Compound & Space group & expt. & Method & Volume per atom [Å^3/atom] \\
\hline
Na$_2$In$_2$S$_3$Se & C2, No. 5 & - & r²SCAN & 27 \\
chalcopyrite CuGaS$_2$ & - & volume 18.72 Å³/atom (diffraction) & r²SCAN & 19 \\